First-principles data

When Suzuki-type Li6MgBr8 (Fm-3m) is calculated with r²SCAN, the C11 is 42.3 GPa, the C12 is 16.1 GPa and the C44 is 18.6 GPa. When B2 AuMg (Pm-3m, cubic) is calculated with r²SCAN, the Fermi-level density of states g(E_F) in the presence of SOC is 0.27 per eV per atom. We ran r²SCAN on copper manganese antimonide (F-43m, cubic) and found that its shear modulus G is 39.5 GPa, its Young's modulus (Y) is 102 GPa, its ν is 0.30, its ρ is 7.08 g/cm³, its bulk modulus of elasticity is 83.9 GPa and its Ranganathan–Ostoja-Starzewski anisotropy index is 0.27. In experiments on MnCuSb (F-43m), the bulk modulus is 58.2 GPa (powder, synchrotron XRD in a diamond anvil cell). When Al₂Cu₄HfZn (R-3m, rhombohedral) is calculated with r²SCAN, the number of electrons in occupied 3p states per Al atom is 2.9 and the mean energy of the filled aluminum 3p states measured from the Fermi level is -3.51 eV. When Cd₂HgS₂Se (Cmc2₁, orthorhombic) is calculated with HSE, the calculated E_g is 1.39 eV. When LiZnH3 (P21/m) is calculated with r2SCAN+rVV10, the in-plane electron mass is 0.48 m₀, the electron effective mass for density of states calculations is 3.1 m₀, the effective density of states in the conduction band at 300 K is 1.4e+20 cm⁻³, the CB1–CB2 separation is 0.00 eV, the effective mass of a hole (m*_h) is 0.76 m₀ and the effective hole mass in the layer plane is 0.52 m₀. We ran r2SCAN+U on MgMo2O2(PO4)2 (P1) and found that its number of electrons in occupied 4d states per Mo atom is 3.8, its band center ε_4d − E_VBM of occupied Mo states is -4.06 eV, its number of electrons in occupied 3p states per P atom is 1.0, its band center ε_3p − E_VBM of occupied P states is -7.06 eV, its number of electrons in occupied 2p states per O atom is 5.0 and its band center ε_2p − E_VBM of occupied O states is -4.72 eV. We ran r2SCAN+U+rVV10 on Cl₆InKV (P-31c, trigonal) and found that its d_NN(V–Cl) is 2.49 Å, its d_NN(In–Cl) is 2.53 Å and its d_NN(K–Cl) is 3.07 Å.